Compound & Symmetry & Case & Method & Remark & Result & experiment \\
\hline
ordered Mg₀.₅Cd₀.₅Cl₂ & - & two-dimensional structure, same cell size and shape as MgZnCl₄ & DFT (PBEsol) & - & CBM depth below vacuum 3.62 eV & - \\
FeB-type NiY & - & +2.25% biaxial strain in (100), no Poisson relaxation & SevenNet-0 (machine-learned potential) & - & strain energy per atom 11.49 meV/atom; average in-plane stress (tensile positive) 3.851 GPa & - \\
hexagonal close-packed La & - & - & DFT-LDA & - & electronic DOS in a window of about ±0.2 eV centered on the Fermi energy 1.673 states/eV per atom; Fermi velocity averaged over the Fermi surface 3.992 10⁵ m/s & - \\
Cd₃Se₂Te & Cmc2₁ & biaxial ε∥ = -1%, (010) plane & HSE06@PBE & - & calculated electronic band gap 1.01 eV & - \\
AlZr & Pm3̄m & - & DFT (PBEsol) & - & calculated electronic band gap 0.00 eV & AlZr (Cmcm): band gap 0 eV (metallic, no gap) \\
PtWSi & Pnma & - & PBE+rVV10L & doubtful: it includes the strain energy of another functional's geometry & formation energy from the elements -0.29 eV per atom & - \\
CaLa2Se4 & I-42d & - & DFT (PBEsol) & - & B0 64 GPa & - \\
FeNa₂RbO₃ & Pnma & - & r2SCAN meta-GGA & - & maximum spin magnetic moment on a single atom 3.850 Bohr magnetons & - \\
In₃Au₃Ti₂ & Amm2 & - & r2SCAN meta-GGA & doubtful: it includes the strain energy of another functional's geometry & formation energy from the elements -0.22 eV per atom & - \\
kagome Sn₆Mn₆Lu & - & AFM stacking of FM (101̄1) layers & DFT (PBEsol) & doubtful: it includes the strain energy of another functional's geometry & total energy relative to the ferromagnetically initialized calculation 135.4 meV per Mn atom & - \\
AlZnPS & R3m & - & DFT (PBEsol) & - & directionally averaged hole effective mass (harmonic mean) 0.356 m₀; Voigt–Reuss–Hill shear modulus 40.27 GPa; E_Hill 103.7 GPa; stiffness matrix element C11 142.9 GPa; stiffness matrix element C12 53.82 GPa & - \\
RuNi & P4/mmm & on the lattice of RuIr & DFT (PBE) & - & net magnetization 0.00 μB per atom & - \\
chalcopyrite GaCuSe₂ & - & biaxial ε∥ = +2.4%, (001) plane & r2SCAN meta-GGA & - & strain energy per atom 6.308 meV/atom; average in-plane stress (tensile positive) 1.913 GPa & - \\
Sn₃HfS₈ & R3̄m & biaxial ε∥ = +0.5%, (0001) plane & DFT (PBEsol) & - & length of lattice vector a 7.358 Å; unit-cell edge length c 17.76 Å; volumetric mass density 4.733 g/cc; average distance from each atom to its closest neighbor 2.561 Å; minimum first-shell distance around Sn 2.569 Å; first-shell Sn bond distance (max.) 2.579 Å & - \\
W₂MoGeSi₅ & Cm & - & DFT (PBE) & - & V/N 13.9 Å3/atom & - \\
GaAl4As5 & Imm2 & -0.5% uniaxial strain along [001] & DFT-LDA & - & wavenumber of the lowest-lying optical phonon at the Brillouin zone centre (negative if imaginary) 68.08 cm⁻¹; mean electronic dielectric constant ε∞ 10.17; polarization-averaged long-wavelength refractive index 3.189 & - \\
SnAgLi₂ & F4̄3m & under 5 GPa pressure & DFT (PBEsol) & - & length of lattice vector a 6.327 Å; volumetric mass density 6.305 g/cc; average distance from each atom to its closest neighbor 2.740 Å; minimum first-shell distance around Ag 2.740 Å; first-shell Ag bond distance (max.) 2.740 Å; relative volume variation -7.320 % & SnAgLi2 (F-43m) at ambient pressure: a = 6.552 Å (Li2EX series) \\
spinel In₂FeS₄ & - & [001] axis strained uniaxially by +2.4% & DFT (PBEsol) & - & net magnetization 0.57 μB per atom & - \\
Nb₂CN & P3m1 & [11̄00] axis strained uniaxially by +1.2% & DFT (PBEsol) & - & average Poisson strain -0.527 % & - \\
CO₂ & P3₁21 & - & PBEsol+D3 & - & energy relative to the P41212 phase 78.61 meV/atom & - \\
SiC & P3m1 & - & PW91 & - & calculated electronic band gap 0.66 eV & SiC (6H, P63mc): band gap 2.86 eV (300 K) \\
NiAs & P63/mmc & started as wurtzite & SevenNet-l3i5 (machine-learned potential) & - & V/N 17.3 Å3/atom & volume 14.07 Å³/atom (diffraction) \\
ordered K₀.₅Li₀.₅TaO₃ & R32 & - & PET-MAD-S 1.6+D3(BJ) (machine-learned potential) & - & V/N 11.9 Å3/atom & - \\
ZrMoSe2Te2 & Cm & -1% uniaxial strain along [001] & PBE+D3(BJ) & - & length of lattice vector a 14.46 Å; unit-cell edge length b 3.215 Å; unit-cell edge length c 6.274 Å; volumetric mass density 6.997 g/cc; average distance from each atom to its closest neighbor 2.651 Å; minimum first-shell distance around Se 2.526 Å & - \\